rhombohedral Zn2GeO4 (zinc orthogermanate) (space group R-3) by r2SCAN+rVV10 → average volume per atom 13.2 Å³/atom; vs observed: volume = 13.41 Å³/atom (diffraction)
orthorhombic TiFeCo intermetallic (space group Imma) by r2SCAN meta-GGA → density 6.96 g/cm3, energy relative to the most stable decomposition products 69 meV per atom, cohesive energy of the solid 4.93 eV atom⁻¹, Fermi-level density of states 0.92 per eV per atom